First-principles data

PBEsol gives cubic SrVO3 in Pm-3m (+0.5% uniaxial strain along [110]) a volume of 11 Å³/atom. When unstrained SrVO3 (Pm-3m) is measured, the volume is 11.33 Å³/atom (diffraction).